First-principles data

ordered Cd0.5Zn0.5S (P-4m2), neutral cadmium vacancy, 32-atom supercell; HSE (remark: doubtful); theoretical widest gap near the Fermi level 2.494 eV; net spin moment of the cell 0.001 μB; largest spin moment on one atom 0.041 μB
RbHg2F5 (Immm), neutral mercury vacancy, 32-atom supercell; GGA-PBEsol; theoretical widest gap near the Fermi level 1.658 eV; theoretical gap between filled and empty levels 0.000 eV
Ca3SiO (Imma), sulfur atom occupying an oxygen lattice site, 25% S doping; GGA-PBEsol; theoretical widest gap near the Fermi level 0.500 eV; theoretical gap between filled and empty levels 0.500 eV [expt.: undoped Ca3SiO (Imma): band gap 0.87 eV (powder, diffuse reflectance)]
Al7P3As4 (R3m), neutral aluminum vacancy (site 5 of 7), 42-atom supercell; HSE (remark: doubtful: a hybrid seldom loses a moment, so this one has probably kept a false state from its start); theoretical widest gap near the Fermi level 0.656 eV; theoretical gap between filled and empty levels 0.000 eV; net spin moment of the cell 0.000 μB; largest spin moment on one atom 0.314 μB
ordered In0.4Al0.6Sb (I-4m2), neutral aluminum antisite on the antimony site (site 1 of 3), 30-atom supercell; HSE; theoretical widest gap near the Fermi level 1.106 eV; theoretical gap between filled and empty levels 0.000 eV
zinc-blende indium antimonide, neutral antimony vacancy, 32-atom supercell; r²SCAN (remark: doubtful); theoretical widest gap near the Fermi level 0.255 eV [expt.: undoped InSb (zincblende, F-43m): band gap 0.17 eV (300 K)]
InGaAl3Sb5 (Cm), tin atom occupying an antimony lattice site (next to 3 Al and 1 In), 10% Sn doping; GGA-PBEsol; theoretical widest gap near the Fermi level 0.484 eV; theoretical gap between filled and empty levels 0.000 eV
MgAl4O7 (C2/c); HSE; theoretical widest gap near the Fermi level 6.177 eV; theoretical gap between filled and empty levels 6.177 eV